- Li$_2$Al$_2$Se$_3$S (space group Pm): MACE-MPA-0 (machine-learned potential) volume 23 Å³/atom
- GeCSi$_6$ (space group Cm): DFT-r2SCAN volume 18 Å³/atom
- NaLi$_2$C$_3$ (space group Imm2): DFT-PBEsol volume 14 Å³/atom
- L12 NiPt$_3$: SevenNet-0 (machine-learned potential) (remark: not the ground state) volume 15 Å³/atom
- cubic PbTiO3 (space group Pm-3m): SevenNet-0 (machine-learned potential) volume 13 Å³/atom [lab value: PbTiO3 (P4mm): volume = 12.66 Å³/atom (90 K, diffraction)]
- AlSb (space group F-43m): MACE-MPA-0+D3(BJ) (machine-learned potential) volume 29 Å³/atom [lab value: volume = 28.86 Å³/atom (diffraction)]
- Al4 S2 Se1 Te1 (space group Pm): DFT-PBE volume 27 Å³/atom
- Ga4AlP5 (space group I-4): DFT-PBE volume 21 Å³/atom
- RuCo (space group R-3m): SevenNet-0 (machine-learned potential) (remark: not the ground state) volume 12 Å³/atom
- delta′-NbN (space group P6$_3$/mmc): DFT-PBEsol volume 10 Å³/atom [lab value: volume = 10.55 Å³/atom (diffraction)]
- Sn3PbSe4 (space group Pm-3m): DFT-r2SCAN volume 28 Å³/atom
- Cd4SSeTe2 (space group R3m): Stillinger-Weber (force field) volume 30 Å³/atom
- SnGeSi$_2$O$_8$ (space group P1): rigid-ion Morse (force field) volume 17 Å³/atom
- GaAlP$_2$ (space group P$\bar{4}$m2): DFT-r2SCAN volume 20 Å³/atom
- Au (space group Fm-3m): SevenNet-0 (machine-learned potential) volume 18 Å³/atom [lab value: volume = 16.96 Å³/atom (diffraction)]
- diamond cubic Si: GFN1-xTB (tight binding) volume 22 Å³/atom [lab value: volume = 20.02 Å³/atom (diffraction)]
- WCr$_2$P$_3$ (space group P$\bar{6}$m2): MACE-MPA-0 (machine-learned potential) volume 13 Å³/atom
- Ta4Fe4Bi3Sb (space group P-43m): MACE-MPA-0 (machine-learned potential) volume 18 Å³/atom
- rammelsbergite (NiAs$_2$) (space group Pnnm): DFT-PBEsol volume 16 Å³/atom [lab value: volume = 16.29 Å³/atom (diffraction)]
- LaMnSi2 (space group Cmcm): DFT-PBEsol volume 18 Å³/atom [lab value: volume = 18.86 Å³/atom (293 K, diffraction)]
- ZrTaN$_2$ (space group P$\bar{6}$m2): PET-OMAD-S (machine-learned potential) volume 11 Å³/atom
- TaVO$_5$ (space group P2$_1$/m): DFT-PBE volume 13 Å³/atom [lab value: TaVO5 (Pnma): volume = 16.19 Å³/atom (diffraction)]
- InGaTe$_2$ (space group I222): DFT-PBEsol volume 29 Å³/atom
- NbTaC$_2$ (space group P4/mmm): DFT-PBEsol volume 11 Å³/atom
- YMnAl (space group P4/nmm): DFT-PBEsol volume 20 Å³/atom
- Al$_3$NPAs (space group Imm2): MACE-MPA-0 (machine-learned potential) (remark: doubtful: it relaxed to a cell whose proportions differ from the given one's by over 8%) volume 17 Å³/atom
- zincblende BeSe (space group F$\bar{4}$3m): PBE+D3 volume 17 Å³/atom
- SrHF (space group F-43m): DFT-PBE volume 17 Å³/atom
- Ni$_3$RuSi$_8$ (space group Pm$\bar{3}$m): optB88-vdW volume 14 Å³/atom
- GeSiO$_4$ (space group P2$_1$/c): MACE-MPA-0 (machine-learned potential) volume 9 Å³/atom
- Ti$_2$Ag (space group I4/mmm): DFT-r2SCAN volume 17 Å³/atom
- PbSbAsO$_6$ (space group P312): PET-MAD-S 1.6 (machine-learned potential) volume 14 Å³/atom